DFT results

GaInNSb in P3m1, no. 156 by rVV10 => N(E) within ~0.4 eV of EF 0.284 states/eV per atom
MoNbPt4Si6 in Pm, no. 6, -1.5% strain along the [010] axis, no transverse cell relaxation by DFT (PBEsol) => N(E) within ~0.4 eV of EF 0.221 states/eV per atom, strain energy Es 3.258 meV atom⁻¹, axial stress under uniaxial loading (tensile positive) -4.711 GPa
Sn3Te8Ti in R-3m, no. 166 by WC => N(E) within ~0.4 eV of EF 0.718 states/eV per atom
CuMnSb in I-4m2, no. 119, biaxially strained by -2% in the (001) plane by DFT (PBEsol) => N(E) within ~0.4 eV of EF 0.340 states/eV per atom, maximum local spin moment 4.176 μ_B [experimental value: unstrained CuMnSb (cubic half-Heusler, F-43m): ordered moment = 3.9 μB (for Mn)]